Simulation summary

When C_S in Hf2Si2SeS (space group P4mm) (1/4 substitution) is calculated with GGA-PBE, the lattice parameter a is 3.524 angstrom, the lattice parameter c is 8.344 angstrom, the average distance from the dopant site to its 4 nearest neighbors is 2.348 angstrom and the volume change per atom is -1.844 %. When Fe_Mn in MnO2 (space group P42nm) (1/12 substitution) is calculated with GGA-PBE, the lattice parameter a is 4.433 angstrom, the lattice parameter c is 2.868 angstrom, the average distance from the dopant site to its 6 nearest neighbors is 1.882 angstrom and the volume change per atom is -0.311 %. We ran GGA-PBEsol on P_Si in Ge9Si (space group R3m) (1/4 substitution) and found that its lattice parameter a is 4.012 angstrom, its lattice parameter c is 48.69 angstrom, its average distance from the dopant site to its 4 nearest neighbors is 2.444 angstrom and its volume change per atom is 0.578 %. When FeCo6Pt (space group P4/mmm) is calculated with GGA-PBEsol, the lattice parameter a is 3.548 angstrom and the lattice parameter c is 7.087 angstrom. When Ga3Al3P4As2 (space group Pmm2) is calculated with GGA-PBE, the lattice parameter a is 3.952 angstrom, the lattice constant b is 3.952 angstrom and the lattice parameter c is 16.72 angstrom. We ran DFT-LDA on InAlO3 (space group R32) and found that its lattice parameter a is 5.152 angstrom and its lattice parameter c is 13.48 angstrom. We ran GGA-PBEsol on Cu2CdSnO4 (space group C2/m) and found that its lattice parameter a is 11.76 angstrom, its lattice constant b is 3.258 angstrom, its lattice parameter c is 5.913 angstrom and its conventional-cell β is 100.5 °. We ran GGA-PBEsol on FeCoNi (space group P3m1) and found that its lattice parameter a is 2.456 angstrom and its lattice parameter c is 6.094 angstrom. We ran GGA-PBEsol on YTiSi (space group P4/nmm) and found that its lattice parameter a is 3.994 angstrom and its lattice parameter c is 7.505 angstrom. Experimentally, it has a = 4.029 Å (powder X-ray diffraction). When Ru_Co in B20 CoGe (space group P213) (1/16 substitution) is calculated with GGA-PBE, the lattice parameter a is 4.658 angstrom, the average distance from the dopant site to its 13 nearest neighbors is 2.700 angstrom and the volume change per atom is 1.262 %. We ran GGA-PBE on B2 YZn and found that its lattice parameter a is 3.572 angstrom, its theoretical density is 5.622 g/cc, its mean NN distance is 3.093 angstrom and its mean separation ⟨d⟩ between zinc and its 8 closest neighbors is 3.093 angstrom. Measurements on it find a = 3.577 Å (CsCl type, 298 K). We ran r2SCAN meta-GGA on Si_Ga (site 1 of 2) in Ga2Al3Sb5 (space group Cm) (1/6 substitution) and found that its lattice parameter a is 7.567 angstrom, its lattice constant b is 4.376 angstrom, its lattice parameter c is 17.92 angstrom, its average distance from the dopant site to its 4 nearest neighbors is 2.656 angstrom and its volume change per atom is 0.355 %. We ran rev-vdW-DF2 on SnCuS2 (space group P4mm) and found that its lattice parameter a is 4.666 angstrom, its lattice parameter c is 3.680 angstrom, its theoretical density is 5.106 g/cc, its mean NN distance is 2.450 angstrom and its average spacing between neighboring layers is 3.680 angstrom. When Au_Mg (site 1 of 2) in Mg2SnS4 (space group Pnma) (1/8 substitution) is calculated with GGA-PBE, the lattice parameter a is 13.04 angstrom, the lattice constant b is 7.648 angstrom, the lattice parameter c is 6.304 angstrom, the average distance from the dopant site to its 6 nearest neighbors is 2.704 angstrom and the volume change per atom is 0.771 %. When Br substituting for S in TaInS2 (space group P3m1) (1 in 18) is calculated with GGA-PBEsol, the lattice parameter a is 3.274 angstrom, the lattice parameter c is 8.835 angstrom, the average distance from the dopant site to its 3 nearest neighbors is 2.607 angstrom and the volume change per atom is 1.523 %. When TiNiSi2 (space group Pmmn) is calculated with GGA-PBEsol, the lattice parameter a is 3.843 angstrom, the lattice constant b is 5.594 angstrom and the lattice parameter c is 4.844 angstrom.